With optB88-vdW, we obtain for CdGa4P4Se in R3m, no. 160 (+0.5% axial strain in the [0001] direction) a calculated band gap of 1.05 eV.

With r²SCAN, we obtain for Zn3STe2 in C222 a density of 5.797 g/cm³, a mean distance to the nearest neighbour of 2.549 Å, a lattice constant a of 4.225 Å, a lattice constant b of 7.014 Å, a lattice constant c of 9.346 Å and a mean distance from the Zn site to its first shell of neighbours of 2.549 Å.

Calculations on RhSn2 in Fm-3m with PET-OMAD-S (machine-learned potential) yield a shear modulus (Hill average) of 31.56 GPa, a Young's modulus (Hill average) of 85.75 GPa, an elastic constant C11 of 150.9 GPa, an elastic constant C12 of 76.06 GPa, an elastic constant C44 of 28.17 GPa and a Poisson's ratio (Hill average) of 0.358.

Calculations on intermetallic Au2Cd3 in R-3m, no. 166 with GGA-PBEsol yield a density of states within about 0.2 eV of the Fermi level of 0.295 states/eV per atom.

Calculations on wurtzite ZnTe in P63mc, no. 186 with bond-order (force field) (remark: without LO-TO splitting) yield a highest zone-center phonon frequency of 242 cm-1. In experiments on ZnTe (zinc blende, F-43m), the highest zone-centre phonon is 177 cm⁻¹ (single crystal, 300 K, off-resonance Raman).

Calculations on Rb2SrCd2S4 (rubidium strontium cadmium sulfide) in C2/m, no. 12 (+2% biaxial strain parallel to (001)) with r2SCAN+D3(BJ) yield a calculated band gap of 2.07 eV.

Calculations on CaLa2Mg in P4mm with GGA-PBEsol yield a density of states within about 0.2 eV of the Fermi level of 1.162 states/eV per atom, a mean Fermi velocity of 2.886 10⁵ m/s, a shear modulus (Hill average) of 15.97 GPa, a Young's modulus (Hill average) of 39.57 GPa, an elastic constant C11 of 48.11 GPa and an elastic constant C12 of 6.87 GPa.

With DD-RSH-CAM, we obtain for Hf3ZrN4Se2 in Cm, no. 8 a calculated band gap of 1.43 eV.

With GGA-PBEsol, we obtain for CaZnPH in R-3m, no. 166 a formation energy of -0.73 eV/atom.

With r2SCAN+rVV10, we obtain for HfSSe in P21/m, no. 11 a volume of 24.0 Å³/atom.

With r²SCAN, we obtain for Ti3MoCuNi in I4/mmm (+2% biaxial strain in the (110) plane, other dimensions held) a density of states within about 0.4 eV of the Fermi level of 1.075 states/eV per atom, an energy relative to the unstrained cell of 11.53 meV/atom and a mean in-plane stress, positive in tension of 6.058 GPa.

With SevenNet-0+D3(BJ) (machine-learned potential), we obtain for Sr2TaNbF14 (strontium tantalum niobium fluoride) in Pm, no. 6 a shear modulus (Hill average) of 26.94 GPa, a Young's modulus (Hill average) of 69.19 GPa, a highest zone-centre vibration of the computed cell of 631.0 cm⁻¹, a Poisson's ratio (Hill average) of 0.284, a longitudinal speed of sound in a polycrystal of 4.271 km/s and a transverse speed of sound in a polycrystal of 2.345 km/s.

With GGA-PBEsol, we obtain for Cd6SSe5 in C2/m a density of 6.979 g/cm³, a mean distance to the nearest neighbour of 2.758 Å, a lattice constant a of 6.852 Å, a lattice constant b of 11.86 Å, a lattice constant c of 6.844 Å and a β of the conventional cell of 109.6 °.

With rVV10, we obtain for MgCu4Tl in F-43m a formation energy of 0.02 eV/atom.

With OFR2, we obtain for intermetallic MgCuPtAl in F-43m, no. 216 a density of states within about 0.2 eV of the Fermi level of 0.288 states/eV per atom and a mean Fermi velocity of 10.73 10⁵ m/s.

With rVV10, we obtain for MgThBr6 (magnesium thorium bromide) in C2/m, no. 12 a hole mass (harmonic mean over directions) of 1.501 m_e, a shear modulus (Hill average) of 10.92 GPa, a Young's modulus (Hill average) of 27.83 GPa and a Poisson's ratio (Hill average) of 0.274.

Calculations on Ba2ZnWO6 (barium zinc tungsten oxide) in Fm-3m, no. 225 (+3.6% biaxial strain parallel to (110)) with HSE yield a calculated band gap of 4.40 eV.

Calculations on CdInGaSe2Te2 in C2, no. 5 (P = 3 GPa) with r²SCAN yield a static dielectric constant of 10.7.

With GGA-PBEsol, we obtain for YWN3 (yttrium tungsten nitride) in Pmc21, no. 26 a static dielectric constant of 24.9.

Calculations on ZrGeO4 in Cmmm, no. 65 (-0.8% biaxial strain parallel to (010)) with HSE06+BSE yield a refractive index at 589 nm with excitons of 2.125.

With LDA, we obtain for BeMg3Se4 (beryllium magnesium selenide) in I-42m, no. 121 a hole mass (harmonic mean over directions) of 0.429 m_e.

Calculations on WVMo2S8 (tungsten vanadium molybdenum sulfide) in P-6m2, no. 187 with r2SCAN+D3(BJ) yield a net magnetic moment of 0.08 μB/atom.

Calculations on RbNaCdSe2 (rubidium sodium cadmium selenide) in I-4m2, no. 119 (constrained to the RbNaCdS2 lattice) with r²SCAN yield a mean distance to the nearest neighbour of 2.896 Å and a mean distance from the Se site to its 4 nearest neighbours of 2.717 Å.

With r2SCAN+SOC, we obtain for intermetallic TaNb2Ru6Pt3 in C2/m, no. 12 a volume of 14.7 Å³/atom.